First-principles data

With DFT-r2SCAN, we obtain for the (100) surface of RuNbO4 (space group I41md) a surface formation energy of 1.08 J/m^2.
With r²SCAN+U, we obtain for a (0 0 1) slab of MnFe2O4 (manganous ferrite) (space group Imma, No. 74) a surface formation energy of 1.03 J/m^2.
Calculations on Ca2InSbO6 (space group R3) with DFT-HSE06 yield a calculated minimum vertical gap between the valence and conduction bands of 4.08 eV and a calculated E_gap with SO coupling of 3.95 eV. In experiments on Ca2InSbO6 (P21/c), the band gap is 4.5 eV (powder, diffuse reflectance).
Calculations on Mg3(BO3)(OH)2F (space group P21/m, No. 11) with r²SCAN, of the electrons alone, at long wavelengths yield a refractive index of 1.580 and a birefringence Δn of 0.036.
With DFT-HSE06, we obtain for In2SiTe (space group I-42d, No. 122) a calculated minimum vertical gap between the valence and conduction bands of 1.10 eV.
With r²SCAN+DMFT at 600 K with a fixed double counting, paramagnetic, we obtain for VTe2 (vanadium(IV) telluride) (space group C2/m, No. 12) a charge gap of the paramagnetic DMFT solution of 0.0 eV, a largest instantaneous local magnetic moment along one axis from DMFT of 2.06 μB and a maximum persistent local moment μ_loc (one Cartesian component, paramagnetic DMFT) of 1.01 μB.
With DFT-r2SCAN, we obtain for the (101) surface of V2Mo2C3 (space group C2/m) an electron work function of 4.27 eV.
With DFT-r2SCAN, we obtain for Th2Fe17 (space group R-3m, No. 166) a volumetric mass density of 8.75 g/cm3, an energy above the lowest-energy combination of other phases of 13 meV atom⁻¹, a cohesive energy (E_coh) of 4.79 eV per atom and a D(E_F) of 0.63 per eV per atom.
Calculations on a (01-12) slab of Al2TiN3 (space group P-3m1, No. 164) with DFT-r2SCAN yield an electron work function of 2.71 eV.
Calculations on Zn2(BO3)(OH) (space group P21, No. 4) with DFT-r2SCAN yield a B_0 of 29 GPa.
Calculations on a (3 1 0) slab of Ti2NbSi (space group P42/n, No. 86) with DFT-r2SCAN yield a surface formation energy of 2.35 J/m^2.
Calculations on Be2Si2AsP3 (space group C2, No. 5) with DFT-r2SCAN yield a magnetic moment per atom of 0.00 μ_B/atom.
With r²SCAN+rVV10, we obtain for HgPtTeO6 (space group P-31c) a modulus of elasticity in shear of 38 GPa and a tensile modulus of 105 GPa.
With r²SCAN+U, we obtain for CuMnCl3 (space group R-3, No. 148) (remark: the magnetic order is undecided) a magnetic moment per atom of 0.00 μ_B/atom.
With DFT-r2SCAN, we obtain for La3Th3Si4 (space group Amm2, No. 38) a formation energy from the elements of -0.67 eV per atom.
Calculations on Fe3Al8 (space group C2/c, No. 15) with DFT-r2SCAN yield a volume of 13.6 Å3/atom.